| Crystal | Symmetry | Case | Method | Remark | Result | expt. |
|---|---|---|---|---|---|---|
| CsSiPTe | #12 | - | r2SCAN+rVV10 | - | net magnetic moment μ 0.0 μB per atom | - |
| SrIr2Ge2 | #139 | - | r²SCAN | - | volume per atom 19 Å³ per atom | - |
| Sr2ScO3F | I4mm | - | r²SCAN | - | density ρ 4.57 g/cm³; formation energy ΔE_cp relative to the most competing phases 22 meV atom⁻¹; cohesive energy (E_coh) 5.99 eV/atom | - |
| ferroelectric KDP (potassium dihydrogen phosphate) | - | - | r2SCAN, of the electrons alone, at long wavelengths | - | optical refractive index 1.497; linear birefringence 0.045 | KH2PO4 (I-42d): refractive index 1.51 (at 546.1 nm), size of the birefringence 0.04 |
| Ca2PdC3 | P-3m1 | - | r²SCAN | - | net magnetic moment μ 0.0 μB per atom | - |
| LiDyO2 | #14 | - | r²SCAN | 4f moments left out | net magnetic moment μ 0.0 μB per atom | - |
| antifluorite sodium telluride | - | - | r2SCAN+rVV10 | - | density ρ 3.04 g/cm³; formation energy ΔE_cp relative to the most competing phases -202 meV atom⁻¹; cohesive energy (E_coh) 2.69 eV/atom | density 2.9 g/cm³, cohesive energy 2.52 eV per atom (heats of formation) |
| cubic cesium perchlorate | - | - | HSE | - | computed E_g^dir 7.39 eV | - |
| Cs2AgGeCl5 | #8 | - | r²SCAN | - | density ρ 3.61 g/cm³; cohesive energy (E_coh) 3.11 eV/atom | - |
| PdAsS | #198 | - | r2SCAN, for the best-conducting or the mean polarisation | above a zero of ε1 at 0.31 eV that is too damped to count | lowest plasmon energy for the electric field along the most conductive direction or averaged over directions 20.26 eV | - |
| tungsten dichloride dioxide (WO2Cl2) | #42 | - | the Bethe-Salpeter equation (on r2SCAN's bands) | - | E_b^BSE (lowest singlet exciton) 1.023 eV; splitting between the lowest singlet and the lowest bright exciton 263 meV; total oscillator strength per unit volume of the lowest-energy bright exciton 0.16 per nm³; f_osc (first bright exciton, optimal polarization) 0.5 per nm³; E(S_1) − E(T_1) 343.4 meV | - |
| CsPdBi | #63 | spin-restricted | r2SCAN+rVV10 | - | computed band gap 0.0 eV | - |
| germanium arsenide (GeAs) | #160 | - | HSE | - | computed band gap 0.0 eV | GeAs (monoclinic layered, C2/m): band gap 0.8 eV (single crystal, 77 K, scanning tunnelling spectroscopy) |
| GaHfF7 | #12 | - | r²SCAN | - | density ρ 5.96 g/cm³; cohesive energy (E_coh) 5.23 eV/atom | - |
| LiInSe2 | Pna21 | - | r2SCAN+rVV10 | - | electron effective mass m* 0.27 m_0 | - |
| Zr3Ir | I-42m | - | r²SCAN | - | maximum on-site magnetic moment 0.14 Bohr magnetons; net magnetization 0.03 T; magnitude of the spin polarisation P at the Fermi energy 8 %; energy change from FM to the most stable non-FM ordering 5 meV per magnetic atom | - |
| In2NbS2 | #160 | - | DFT-LDA | - | computed band gap 0.0 eV | - |
| Na4WMo3O14 | #36 | - | r2SCAN+rVV10 | - | maximum Brillouin figure of merit n⁷p²/(ρv) 302.3 10⁻⁹ m² s/kg; pressure dependence of the mean index of refraction d⟨n⟩/dP 11.67 10⁻³ per GPa; max. stress optical coefficient (SOC) 7.5 per TPa; maximum acousto-optic figure of merit M_2 for longitudinal waves 8.78 10⁻¹⁵ s³/kg | - |
| rhodium ditelluride (RhTe2) | #205 | element: Te | r2SCAN+rVV10, harmonic | - | 1D u_rms(Te) at 298 K (r2SCAN+rVV10) 0.078 Å | - |
| ordered Mg0.5Zn0.5 | #51 | - | r²SCAN | - | volume per atom 17 Å³ per atom | - |
| Na2SnAs2 | #36 | - | r2SCAN+rVV10 | - | formation energy from the elements -0.4 eV/atom | - |
| K3Y(BO3)2 | #164 | - | r²SCAN | - | volume per atom 15 Å³ per atom | - |
| RhSn | #198 | - | r2SCAN with spin-orbit coupling | - | mean spin-splitting energy ⟨ΔE⟩ at E_F (r²SCAN) 22 meV | - |
| NaBiSb2Te2 | #156 | - | r²SCAN | - | formation energy from the elements -0.4 eV/atom | - |